First-principles data

* Na2LiSbO4 (space group P-6m2): DFT-PBE calculated E_gap 0.00 eV
* MnPtGa (space group P6₃/mmc, No. 194): DFT (LDA) calculated E_gap 0.00 eV
* Ga₃P₂Sb (space group Imm2, No. 44): GW (G0W0@PBE) calculated E_gap 1.17 eV [experiment: Ga3P2Sb (alloy, F-43m): band gap = 1.65 eV (film)]
* WNi (space group P4/mmm), -1.6% biaxial strain in the (001) plane: DFT (LDA) calculated E_gap 0.00 eV
* PtAg₃ (space group P2/m, No. 10): revPBE calculated E_gap 0.00 eV
* Ge₂SiN₄ (space group I-42d, No. 122): HSE06@PBE calculated E_gap 4.09 eV
* ordered Ge₀.₂₅Si₀.₇₅O₂ (space group Pmmm, No. 47), -1.5% uniaxial strain along [001]: RPBE calculated E_gap 4.12 eV
* Si₅CGe₄ (space group R3m, No. 160), +1% uniaxial strain along [0001]: MS2 calculated E_gap 0.00 eV